DFT results

compound	symmetry	system	method	remark	result	measured
Ta2Nb2FePt	Cmme	1 + 1 superlattice	DFT-HSE06	-	volume per atom 16.5 Å3/atom	-
cubic CoFeGeRu	F-43m, cubic	1/1 SL	DFT-r2SCAN	-	volume per atom 12.5 Å3/atom	-
orthorhombic AlGaTe3	Imm2, orthorhombic	1/1 SL	SOGGA	-	lowest photon energy hν with α ≥ 10 μm⁻¹ 2.276 eV; spectral reflectance at 589 nm 32.04 %; real part of the complex refractive index at 589 nm 3.576; optical extinction coefficient at a wavelength of 589 nm 0.329; real part of the complex refractive index at 193 nm 1.323; optical extinction coefficient at a wavelength of 193 nm 2.321	-
hexagonal AlNbPd2	P63/mmc, hexagonal	-	PET-OMAD-S (machine-learned potential)	-	volume per atom 15.9 Å3/atom	-
hexagonal molybdenum trioxide	P63, hexagonal	-	DFT-r2SCAN	-	volume per atom 12.2 Å3/atom	MoO3 (Pnma): volume 12.68 Å³/atom (diffraction)
orthorhombic Hf2Pt3Rh3Zr4	Pmmn, orthorhombic	2/2 SL	PET-MAD-S 1.6 (machine-learned potential)	-	polycrystalline shear modulus in the Voigt-Reuss-Hill approximation 57.86 GPa; modulus of elasticity (Hill average) 155.3 GPa; Poisson's ratio from the Hill-averaged bulk and shear moduli 0.342; longitudinal acoustic velocity (polycrystalline average) 4.467 km s⁻¹; polycrystalline transverse sound velocity 2.187 km s⁻¹; Debye temperature (elastic) 276.6 K	-
tetragonal Fe4KRbSe4	P4/mmm, tetragonal	1/1 SL	DFT-r2SCAN	doubtful: it includes the strain energy of another functional's geometry	enthalpy of formation -0.63 eV per atom	-
tetragonal Fe3NiPd2Pt2	P4/nmm, tetragonal	2/2 SL	DFT-PBEsol	-	polycrystalline shear modulus in the Voigt-Reuss-Hill approximation 99.05 GPa; modulus of elasticity (Hill average) 258.0 GPa; Poisson's ratio from the Hill-averaged bulk and shear moduli 0.303; longitudinal acoustic velocity (polycrystalline average) 5.177 km s⁻¹; polycrystalline transverse sound velocity 2.755 km s⁻¹; Debye temperature (elastic) 387.9 K	-
SrCaMgH6	P-3m1	2 + 2 superlattice	rSCAN	doubtful: it includes the strain energy of another functional's geometry	enthalpy of formation -0.52 eV per atom	-
triclinic Ca3S4SeSr3Te	P1, triclinic	1/1 SL	DFT-HSE06	-	enthalpy of formation -2.18 eV per atom	-
Co6AlGa	P4/nmm	2 + 2 superlattice	DFT (LDA)	-	magnetic moment 0.85 Bohr magnetons per atom	-
Mo4Co2CuNi	Pmm2	1 + 1 superlattice	DFT-HSE06	-	theoretical band gap 0.00 eV	-
tetragonal Al4AsAu3BaSr	P-4m2, tetragonal	2/2 SL	DFT-HSE06	-	mean density of states in a window of roughly ±0.4 eV centred on EF 0.403 states/eV per atom	-
tetragonal CrPt2V	P4/mmm, tetragonal	3/3 SL	DFT-PBEsol	-	enthalpy of formation -0.35 eV per atom	-
tetragonal MoPd2	I4/mmm, tetragonal	-	DFT-PBEsol	-	mean density of states in a window of roughly ±0.4 eV centred on EF 0.744 states/eV per atom; polycrystalline shear modulus in the Voigt-Reuss-Hill approximation 106.4 GPa; modulus of elasticity (Hill average) 277.1 GPa; c11 422.8 GPa; c12 104.0 GPa; c13 173.4 GPa	-
orthorhombic Al4CoNiPt2	Pmmm, orthorhombic	-	optB88-vdW	-	mean density of states in a window of roughly ±0.4 eV centred on EF 0.460 states/eV per atom; DOS spin polarization near EF -7.31 %; highest spin magnetic moment among all atomic sites 0.539 μB	-